According to MACE-MPA-0 (machine-learned potential), pyrophanite (TiMnO3) in R-3 (remark: not the ground state) has a V/N of 11.4 Å3/atom. Experiment gives TiMnO3 (R-3) a volume of 10.89 Å³/atom (diffraction). At the DFT (LDA) level, tetragonal Bi₃O₄Br in No. 123 (remark: doubtful) shows a directionally averaged hole effective mass (harmonic mean) of 2.950 m_0. At the DFT-PBEsol level, TiMo5CuAg in Pmm2 shows a near-Fermi-level density of states (DOS, window half-width ≈ 0.2 eV) of 1.105 states/eV per atom, a G_VRH of 78.13 GPa, a polycrystalline Young's modulus (Hill) of 209.6 GPa, a Poisson's ratio (Hill) of 0.341, a polycrystalline longitudinal sound velocity of 5.789 km/s and a transverse elastic wave velocity in the polycrystal of 2.842 km/s. According to optB86b-vdW, orthorhombic Pd₂In₄MgSr in No. 71 (remark: doubtful: it includes the strain energy of another functional's geometry) has a formation energy of -0.51 eV per atom. According to hybrid DFT (HSE06), Cd2Sc3InO8 in R-3m has a calculated energy band gap of 3.99 eV. According to DFT-PBEsol, rhombohedral CsNbCl₆ (cesium hexachloroniobate(V)) in No. 148 (remark: doubtful) has an effective mass of electrons of 1.78 m_0. At the optB86b-vdW level, orthorhombic Ni₄Pt₂CoFe in No. 21 (remark: doubtful: it includes the strain energy of another functional's geometry) shows a formation energy of -0.10 eV per atom. At the r2SCAN+D3(BJ) level, AlTe in Fm-3m shows a calculated energy band gap of 0.00 eV. At the rVV10 level, tetragonal VMoO₅ (vanadyl molybdate) in No. 85 shows a near-Fermi-level density of states (DOS, window half-width ≈ 0.4 eV) of 0.123 states/eV per atom, a spin polarization near the Fermi level of 44.79 % and a largest local spin magnetic moment μ_spin of 0.643 μB. Measurements on it find an ordered moment of 0.41 μB (for V, 2 K, neutron powder diffraction). At the MS-B86bl level, triclinic RuLaCa₂O₆ in No. 2 (at the lattice parameters of Ba₂LaRuO₆) shows a magnetic moment of 0.30 μ_B/atom. According to hybrid DFT (HSE06), monoclinic Ga₂Ag₂S₃Te in No. 5 has a calculated energy band gap of 1.92 eV. According to DFT-PBEsol, orthorhombic AgKCsF₅ in No. 47 has a V/N of 20.0 Å3/atom. According to DFT-PBEsol, orthorhombic CoMn in No. 51 ((001)-plane biaxial strain: +1%, cell clamped out of plane) has a near-Fermi-level density of states (DOS, window half-width ≈ 0.2 eV) of 1.027 states/eV per atom, a mean magnitude of the group velocity on the Fermi surface of 2.702 10⁵ m/s, an E_strained − E_unstrained of 4.772 meV atom⁻¹ and an average in-plane stress (tensile positive) of 7.245 GPa. According to PET-OMat-S+D3(BJ) (machine-learned potential), KLaTe2 in R-3m has a formation energy of -1.48 eV per atom. At the hybrid DFT (HSE06) level, orthorhombic Ag₂O₃ (disilver trioxide) in No. 43 (uniaxial strain ∥ [001]: +3%) shows a lowest Γ-point phonon frequency excluding acoustic modes (imaginary reported as negative) of 116.5 cm-1. At the hybrid DFT (HSE06) level, cubic GaFe in No. 221 (at the lattice parameters of FeAl) (remark: without LO-TO splitting) shows a highest Γ-point phonon frequency of 262 cm-1. According to DFT-PBEsol, trigonal Sn₂SiC in No. 156 has a V/N of 21.1 Å3/atom. At the hybrid DFT (HSE06) level, orthorhombic Zn₂Mg₃Ag in No. 38 shows a formation energy of -0.09 eV per atom. At the DFT (r2SCAN) level, TlInBr2Cl in P1 shows a Debye temperature from elastic constants of 87.46 K. At the hybrid DFT (HSE06) level, triclinic Sc₂Hg₂Au₂TeS₅ in No. 1 shows a calculated energy band gap of 2.29 eV. At the DFT (LDA) level, Ti4IrAu in P4/mmm shows a V/N of 15.4 Å3/atom. At the DFT (r2SCAN) level, orthorhombic PbTi₅ in No. 65 shows a theoretical density of 6.786 g/cm3, an average nearest-neighbour interatomic distance of 2.852 Å, a length of lattice vector a of 4.095 Å, a unit-cell parameter b of 13.22 Å, a cell length c of 4.036 Å and an avg. NN distance at the Pb site (12 neighbors) of 3.008 Å. At the DFT-PBEsol level, orthorhombic CaB₂Se₄ in No. 66 (at the lattice parameters of CaB₂S₄) shows a lowest Γ-point phonon frequency excluding acoustic modes (imaginary reported as negative) of 55.84 cm-1. At the rev-vdW-DF2 level, orthorhombic WV₂Si₆ in No. 21 shows a calculated energy band gap of 0.00 eV. At the rev-vdW-DF2 level, orthorhombic Sn₂ZnPb₃Te₆ in No. 38 (at the lattice parameters of Pb₃CdSn₂Te₆) shows a near-Fermi-level density of states (DOS, window half-width ≈ 0.4 eV) of 0.184 states/eV per atom. At the HSE12s level, tetragonal Ir₂CoTa in No. 119 (remark: without LO-TO splitting) shows a highest Γ-point phonon frequency of 218 cm-1. At the DFT (r2SCAN) level, MgZn3Te4 in P-43m (+3% biaxial strain in the (110) plane, other dimensions held) shows a calculated energy band gap of 1.53 eV. Experimentally, unstrained MgZn3Te4 (alloy, F-43m) has a band gap of 2.4 eV (UV-vis-NIR transmittance). At the DFT (r2SCAN) level, tetragonal Rh₂Ru₄MoTa in No. 123 shows an ab-plane electron-phonon resistivity at room temperature of 15.56 μΩ-cm, an e-ph resistivity at room temperature (I ∥ c) of 15.09 μΩ-cm, an electron-phonon coupling constant λ of 0.557 and an electron mean free path at room temperature of 6.393 nm. According to DFT (r2SCAN), tetragonal CuAgPt₂ in No. 99 has a V/N of 14.8 Å3/atom. According to rev-vdW-DF2, hexagonal ZnPtLa in No. 187 has a formation energy of -0.85 eV per atom. At the DFT (r2SCAN) level, Ag10PtAu in Fmmm (+1.5% biaxial strain in the (100) plane) shows a near-Fermi-level density of states (DOS, window half-width ≈ 0.4 eV) of 0.269 states/eV per atom, an E_strained − E_unstrained of 4.000 meV atom⁻¹ and an average in-plane stress (tensile positive) of 2.528 GPa. At the DFT (r2SCAN) level, tetragonal In₃AgAs₂Se₂ in No. 115 shows a V/N of 28.3 Å3/atom.